DFT results

compound, symmetry, case, theory, bulk modulus K [GPa], measured
Zr5Os4Cu, P4/nmm, -, r2SCAN meta-GGA, 199, -
LaOBr, "P4/nmm, tetragonal", -, r2SCAN meta-GGA, 42, -
Fe4NpP12, "Im-3, cubic", -, r2SCAN meta-GGA, 169, -
Pd2ErSi, "Pnma, orthorhombic", -, DFT (PBE), 131, -
Ag2HgSnS4, Pc, -, r2SCAN+rVV10, 58, -
Fe3Cs4I5O24, "P2, monoclinic", -, r2SCAN+U, 95, -
NiDyC2, "Amm2, orthorhombic", -, DFT (PBE), 159, -
CrAl2CoO6, "R3, rhombohedral", -, r2SCAN+U, 241, -
Pb2BrClF2, "P2_1/m, monoclinic", -, r2SCAN meta-GGA, 46, -
ZnPt2Ni, "P4/mmm, tetragonal", -, r2SCAN meta-GGA, 213, -
Li2Si2O5, "Ccc2, orthorhombic", -, r2SCAN meta-GGA, 82, -
Mg5O4Te, P4/nmm, -, r2SCAN+rVV10, 53, -
AuPtK3C4, "P6_3mc, hexagonal", -, r2SCAN meta-GGA, 36, -
Sn2Ga2BaNa, "P6_3/mmc, hexagonal", spin-unpolarized, r2SCAN meta-GGA, 32, -
MgYB8, "Cmmm, orthorhombic", -, r2SCAN meta-GGA, 164, -
NiGdAs, "P6_3/mmc, hexagonal", -, r2SCAN meta-GGA, 113, -
Zn12Ag3IrRh8, "Cmmm, orthorhombic", -, r2SCAN meta-GGA, 172, -
Ni2SnGe, Pmmn, -, r2SCAN meta-GGA, 138, -
Re3WHf2, "P6_3/mmc, hexagonal", -, DFT (PBE), 250, -
RbLu2Cl6, Fm-3m, -, r2SCAN meta-GGA, 41, -
rutile VO2, -, -, r2SCAN meta-GGA, 242, "VO2 (monoclinic M1, P21/c): bulk modulus 213 GPa (300 K, high-pressure powder XRD)"
Zn5Sm, "P6/mmm, hexagonal", -, DFT (PBE), 78, -
NaOH, Pbcm, -, r2SCAN meta-GGA, 44, -
Sc2NiIr5B, I4mm, -, r2SCAN meta-GGA, 247, -